PET-OMat-S (machine-learned potential) run on O₄Sn₂Ti in P4₂/mbc, #135, +4.5% biaxial strain in the (001) plane, other dimensions held finished: energy relative to the unstrained structure = 18.51 meV atom⁻¹, average in-plane stress (tensile positive) = 4.672 GPa
PET-OMat-S (machine-learned potential) run on Zr2CoSi2 in Immm finished: lowest Γ-point phonon frequency excluding acoustic modes (imaginary reported as negative) = 174.2 1/cm
GGA-PBEsol run on Ge₄Hf₂Ni₄Si in Immm, #71 (remark: without LO-TO splitting) finished: highest phonon wavenumber at q = 0 (without LO–TO splitting) = 295 1/cm
r²SCAN run on BaMg₂O₇Si₂ in C2/c, #15, -2% uniaxial strain along [100] finished: average electron effective mass = 0.43 m_e
GGA-PBEsol run on AuAgCu6In4 in P3m1 (remark: doubtful: two programs disagree under PBEsol) finished: real refractive index (193 nm) = 1.022
HSE06 run on GeLa₆S₂Te₃ in C2/m, #12 finished: theoretical energy band gap = 0.00 eV
LDA run on Ag₃Cu₃Ga₂ in Pmmm, #47 finished: density of states within about 0.2 eV of the Fermi energy = 0.290 states/eV per atom
HLE16 run on C₂₄H₅₆BiI₉N₄ in P-1, #2, +3% uniaxial strain along [010] finished: theoretical direct band gap = 1.975 eV [observed: unstrained C24H56BiI9N4 (P-1): optical gap = 1.58 eV (absorption onset)]